Calculated properties

In$_{5}$PdY$_{3}$ (P$\bar{6}$2m, hexagonal) by r2SCAN-L → volume 24.2 A^3/atom
CoK$_{2}$Pd$_{2}$S$_{4}$ (Fmmm, orthorhombic), FM by r2SCAN meta-GGA → net magnetization 0.11 μB per atom
GeIn$_{2}$O$_{6}$Zn (R3, rhombohedral) by DFT (PBEsol) → m$_{h}$* (harmonic average over directions) 1.873 m0
Ag$_{4}$Co$_{3}$Cu (P2/m, monoclinic), biaxially strained by +1.5% in the (001) plane by EAM (force field) → ΔE vs. the undeformed cell 4.664 meV per atom, average in-plane stress (tensile positive) 3.331 GPa
CoGaLuO$_{4}$ (Cm, monoclinic), at 6 GPa by r2SCAN meta-GGA → electron band mass 0.41 m0
AgAlCa$_{2}$Te$_{4}$ (I$\bar{4}$2m, tetragonal) by r2SCAN meta-GGA → E$_{form}$ -1.00 eV/atom
GaIn$_{6}$P$_{6}$Sb (R3m, rhombohedral) by AM05 (remark: doubtful: it includes the strain energy of another functional's geometry) → E$_{form}$ -0.16 eV/atom
ScAl2Ga2N5 (I-4m2), +1% biaxial strain in the (001) plane, other dimensions held by HSE06 hybrid DFT → calculated minimum vertical band gap 3.707 eV, ΔE vs. the undeformed cell 2.902 meV per atom, average in-plane stress (tensile positive) 4.062 GPa
La$_{4}$PtSe$_{3}$ (Cmmm, orthorhombic) by SCAN → calculated energy gap 0.00 eV
ScPdLiAl (I-4m2) by DFT (PBEsol) → frequency of the lowest Γ-point optical mode (negative values denote imaginary frequencies) 160.6 cm^-1
Au$_{3}$PSe$_{4}$ (Pmn2$_{1}$, orthorhombic) by AM05 → volume 24.1 A^3/atom
ClNiO$_{3}$Sr$_{2}$ (P4/nmm, tetragonal) by r2SCAN meta-GGA → bulk modulus K 63 GPa
PbPd$_{2}$ (P6$_{3}$/mmc, hexagonal) by HSE03 → density of states within about 0.2 eV of the Fermi energy 0.395 states/eV per atom
Pd$_{2}$Si$_{4}$TiZr (Pm, monoclinic), biaxially strained by +1.5% in the (001) plane by r2SCAN meta-GGA → first-shell Ti bond distance (max.) 2.897 Å, strain component in the direction normal to (001) -2.476 %
AlGa$_{3}$PSb$_{3}$ (R3m, rhombohedral) by DFT (PBEsol) → density of states within about 0.2 eV of the Fermi energy 0.045 states/eV per atom
F$_{5}$LuMg (C2/c, monoclinic) by DFT (PBEsol) → volume 13.7 A^3/atom
Cu$_{2}$Ge$_{12}$LaSr (I4/mmm, tetragonal), biaxially strained by +1% in the (100) plane by r2SCAN meta-GGA → volume 20.7 A^3/atom
C$_{22}$H$_{18}$N$_{4}$O$_{6}$S$_{2}$ (P2$_{1}$/c, monoclinic) by MACE-MPA-0+D3(BJ) (machine-learned potential) → volume 10.5 A^3/atom; vs measured: volume = 9.99 Å³/atom (123 K, diffraction)
MnPt$_{6}$Rh$_{2}$ (C2/m, monoclinic) by SevenNet-0 (machine-learned potential) (remark: not the ground state) → bulk modulus K 201 GPa
Ag$_{6}$CaGe$_{2}$ (P4/mmm, tetragonal), biaxially strained by +2% in the (001) plane by HSE06 hybrid DFT → volume 19.8 A^3/atom
Ga$_{2}$Ir$_{3}$Ta (P4/mmm, tetragonal), at 5 GPa by r2SCAN+SOC → volume 14.2 A^3/atom
C14H14PtO16 (P-1) by rVV10 (remark: doubtful) → m$_{h}$* (harmonic average over directions) 5.048 m0
S$_{2}$Se$_{4}$Te$_{2}$TiV$_{3}$ (P3m1, trigonal) by PBEsol+DMFT → largest paramagnetic-state d-shell local moment at long times 0.620 μ_B, largest instantaneous d-shell moment m$_{inst}$ 1.887 μ_B, quasiparticle mass renormalisation 1.590
Ni$_{2}$Pt$_{5}$ (I4/mmm, tetragonal) by DFT (PBEsol) → density of states within about 0.2 eV of the Fermi energy 1.727 states/eV per atom, electron spin polarization in an energy window around E$_{F}$ -14.94 %, largest local spin magnetic moment μ$_{spin}$ 0.601 μ_B